Simulation summary

Formula & Space group & Case & Method & Remark & Result & measured \\
\hline
AlScGaN$_3$ & I4mm & (110) surface plane, d$_{slab}$ = 8.6 Å & GGA-PBEsol & - & surface formation energy 1.06 J/m² & - \\
Cd$_5$STe$_4$ & R3m & (11$\bar{2}$0) surface plane, d$_{slab}$ = 9.2 Å & SCAN & - & valence band maximum below the vacuum level 5.65 eV & - \\
HfTa$_2$Ge$_6$ & C222 & neutral tantalum monovacancy, 36 atoms per supercell, pure elements as reference & LAK & doubtful: it includes the strain energy of another functional's geometry & ΔE$_f$ 2.58 eV & - \\
CaZrTa2O8 & C2 & W substituting for Ta (site 2 of 2), 1 in 4 & GGA-PBEsol & - & unit-cell edge length a 6.824 Å; b 10.72 Å; c-axis lattice parameter 4.997 Å; average distance from the dopant site to its 4 nearest neighbors 1.893 Å; ΔV/V (per-atom volumes) -0.015 % & - \\
rock-salt SnTe & Fm-3m & neutral Te vacancy, 32-atom cell, Sn-rich & GGA-PBEsol & doubtful & ΔE$_f$ 1.50 eV & - \\
B2 LiPd & - & nickel incorporated on the palladium sublattice, 1 out of 16 & vdW-DF2 & doubtful: it includes the strain energy of another functional's geometry & substitutional energy 1.15 eV & - \\
InAlS3 & R32 & - & GGA-PBEsol & - & m$_e$* 0.14 m₀ & - \\
InGa$_5$As$_6$ & Cm & - & GLLB-SC & - & calculated smallest direct gap 0.597 eV & - \\
GeSSe & - & free-standing 2D crystal & DFT-LDA & doubtful & work function φ 5.68 eV & - \\
MgCd4STe4 & Cm & (010) surface, 6.9 Å film & DFT-LDA & - & CBM depth below vacuum 3.91 eV & - \\
NaCrSe$_2$ & R$\bar{3}$m & neutral chromium monovacancy, calculated in a cell of 28 atoms & GGA-PBEsol & - & net magnetic moment of the simulation cell (spin only) 15.07 Bohr magnetons; largest on-site spin moment 2.581 Bohr magnetons & - \\
Nb$_2$AsP & Pc & (010) surface plane, d$_{slab}$ = 14.3 Å & GGA-PBE & - & CBM depth below vacuum 4.04 eV & - \\
rock-salt PbTe & Fm-3m & (001) surface, 9.8 Å film & HSE06@PBE & - & calculated band-gap energy 1.23 eV & bulk PbTe (rock salt, Fm-3m): band gap 0.19 eV (4 K, earlier experiment) \\
Mg$_3$Zn$_2$CdS$_3$Se$_3$ & P31m & - & GGA-PBEsol & - & directionally averaged hole effective mass (harmonic mean) 0.341 m₀; Voigt–Reuss–Hill shear modulus 19.29 GPa; VRH-averaged elastic modulus E 52.18 GPa; maximum zone-centre phonon frequency ω$_{max}$ of the modelled cell 342.4 cm-1; enthalpy of mixing ΔH$_{mix}$ from the P3m1 end members MgCdSSe and MgZnSSe -4.957 meV/atom; ν$_{VRH}$ 0.352 & - \\
LuRh3B2 & P6/mmm & - & GGA-PBE & - & electronic density of states near the Fermi level (within about 0.4 eV) 0.376 states/eV per atom & - \\
W2MoSi6 & Fmmm & (100) surface, 4.6 Å film & GGA-PBE & - & mean nearest-neighbour (NN) spacing 2.549 Å; vertical distance between the film's topmost and bottommost nuclei 2.720 Å; shortest nearest-neighbor distance 2.470 Å & - \\
CuPt-ordered InGaP2 & R3m & - & GGA-PBE & - & volume per atom 23.6 Å³/atom & - \\
Co$_2$NiSi$_6$ & I4/mmm & (100) surface plane, d$_{slab}$ = 5.6 Å & GGA-PBE & doubtful: it includes the strain energy of another functional's geometry & surface formation energy 1.64 J/m² & - \\
wurtzite ZnSe & P63mc & (10-10) surface, 13.8 Å film & GGA-PBEsol & - & CBM depth below vacuum 4.05 eV & ZnSe (cubic, F-43m): electron affinity 4.09 eV \\
KNaLi$_6$Pb$_2$O$_8$ & P1 & - & r²SCAN & - & formation enthalpy -1.67 eV/atom & - \\
RbLi4La & P6/mmm & - & AM05 & - & formation enthalpy 0.20 eV/atom & - \\
BeTe & F-43m & - & GLLB-SC & - & m$_e$* 0.35 m₀ & - \\
Sr$_2$CuO$_4$ & I4/mmm & (001) surface plane, d$_{slab}$ = 12.2 Å & SevenNet-l3i5 (machine-learned potential) & - & surface formation energy 0.45 J/m² & - \\
TiMoN & I$\bar{4}$m2 & - & MACE-MPA-0 (machine-learned potential) & - & Voigt–Reuss–Hill shear modulus 82.47 GPa; VRH-averaged elastic modulus E 217.6 GPa; elastic stiffness coefficient c$_{11}$ 439.4 GPa; elastic stiffness coefficient c$_{12}$ 173.5 GPa; elastic stiffness coefficient c$_{13}$ 163.3 GPa; elastic stiffness coefficient c$_{33}$ 173.7 GPa & - \\
Rb$_2$SnBr$_3$Cl$_3$ & Fmm2 & - & GGA-PBEsol & - & calculated band-gap energy 1.62 eV & Rb2SnBr3Cl3 (alloy, Fm-3m): optical gap 3.14 eV (diffuse reflectance) \\
AgAs$_2$ & Pnnm & (001) surface plane, d$_{slab}$ = 4.5 Å & GGA-PBE & - & work function φ 4.14 eV & - \\
ullmannite (nickel antimonide sulfide) & - & (001) surface plane, d$_{slab}$ = 11.7 Å & DFT-LDA & - & work function φ 4.87 eV & - \\
TaIrSi2 & Pmn21 & (100) surface, 6.2 Å film & DFT-LDA & - & work function φ 4.89 eV & - \\
InGaZnO$_4$ (indium gallium zinc oxide) & R3m & (11$\bar{2}$0) surface plane, d$_{slab}$ = 4.9 Å & vdW-DF-cx & - & CBM depth below vacuum 4.72 eV & - \\
TaNbO$_5$ & Pm & nitrogen incorporated on the oxygen sublattice (next to 2 Ta), 1 out of 20 & GGA-PBE & doubtful: it includes the strain energy of another functional's geometry & substitutional energy 5.28 eV & - \\
LuGa$_3$ & Pm$\bar{3}$m & - & WC & doubtful & mean magnitude of the group velocity on the Fermi surface 7.506 10⁵ m/s & - \\
hexagonal disilver oxide & - & (11$\bar{2}$0) surface plane, d$_{slab}$ = 7.7 Å & r²SCAN & - & work function φ 5.14 eV & - \\